crystal	space group	system	theory	remark	vacuum work function [eV]	lab value
CoSi2	-	thin (111)-oriented layer, ~12 Å thick, outermost Si replaced by Cu	PBEsol	-	4.57	-
monoclinic TaSnS4	P2/m, monoclinic	2D form, 2-layer	rev-vdW-DF2	-	5.80	-
orthorhombic TaNb2C3 (001) surface	Immm, orthorhombic	film thickness 9.5 Å	PBE	-	3.77	-
Zr2Al	I4/mcm	(101) surface, 4.2 Å film	PBE	-	3.84	-
TaN	P-62m	(10-10) surface, 7.5 Å film	PBEsol	-	4.38	TaN (phase not stated): work function = 4.3 eV (film, approximate, gate metal)
cubic VFeSb (110) surface	F-43m, cubic	film thickness 4.0 Å	PBEsol	doubtful	4.31	-
NiCu	Pm-3m	(110) surface, 7.9 Å film	PBEsol	-	5.03	-
LaAu3	-	(0001) film, about 7 Å thick, with Li for the outermost La	PBEsol	-	4.60	-
rhombohedral ScTaC2 (11-20) surface	R-3m, rhombohedral	film thickness 6.3 Å	r2SCAN+SOC	-	3.46	-
hexagonal MgBC (11-20) surface	P-6m2, hexagonal	film thickness 5.7 Å	PBE+D3(BJ)	-	3.35	-
cubic IrO2 (001) surface	Pa-3, cubic	film thickness 9.7 Å	r2SCAN	-	5.52	-
CoAg	R-3m	(10-10) surface, 6.3 Å film	LDA	-	4.80	-
MnP-type NiSi	Pnma	(001) surface, 5.5 Å film	r2SCAN	-	4.31	NiSi (Pnma): work function = 4.84 eV
monoclinic Zr2CoP (010) surface	P21/m, monoclinic	film thickness 3.6 Å	PBE	-	3.51	-
TiSnS4	C2/m	sheet, 2 layers	LDA	-	6.52	-
CuTe	-	P incorporated on the Te sublattice in a sheet, 25% P doping	LDA	doubtful	4.63	-
hexagonal Mo3InTe3 (0001) surface	P63/m, hexagonal	film thickness 11.5 Å	r2SCAN	-	4.70	-
tetragonal TaSiAs (100) surface	P4/nmm, tetragonal	film thickness 8.7 Å	r2SCAN+rVV10	-	4.68	-
ZrPtGe	F-43m	(110) surface, 6.5 Å film	WC	-	3.74	-
SiC	P63/mmc	(10-10) surface, 9.9 Å film	PBEsol	-	6.05	SiC (phase not stated): work function = 3.5 eV (effective Richardson value, thermionic emission)
rhombohedral W4Re (0001) surface	R-3m, rhombohedral	film thickness 13.6 Å	PBEsol	-	4.06	-
orthorhombic Ge3Si2C (100) surface	Imm2, orthorhombic	film thickness 5.5 Å	PW91	-	4.84	-
TaWGe2Si2	-	thin (100)-oriented layer, ca. 8 Å thick, in the ordered crystal's own setting	PBEsol	-	4.38	-
fcc Ir	Fm-3m	(110) surface, 16.3 Å film	optB88-vdW	-	5.30	work function = 5.42 eV (single crystal, (110) face, recommended value from a review of measurements)
tetragonal RhCuAl4 (100) surface	I422, tetragonal	film thickness 6.0 Å	revPBE	-	4.05	-
WGeSi	-	thin (110)-oriented layer, ~9 Å thick, outermost Ge replaced by Pt	LDA	-	5.38	-
cubic MoNiSi (110) surface	F-43m, cubic	film thickness 9.8 Å	BLYP	-	4.14	-
rhombohedral Bi (0001) surface	-	film thickness 11.6 Å	PBEsol+SOC	-	3.97	Bi (R-3m): work function = 4.4 eV (average of many determinations)
Y4C4I3Br	-	sheet	PBE	doubtful	4.35	-
trigonal AuCuSn2 (11-20) surface	P-3m1, trigonal	film thickness 6.5 Å	PBE	-	4.32	-
trigonal W2Mo (10-10) surface	P-3m1, trigonal	film thickness 15.4 Å	r2SCAN	-	4.32	-
Ge2Sb2Se5	-	neutral Se vacancy defect (next to 3 Ge and 3 Sb) in a sheet, 36-atom simulation cell	r2SCAN	doubtful	4.30	-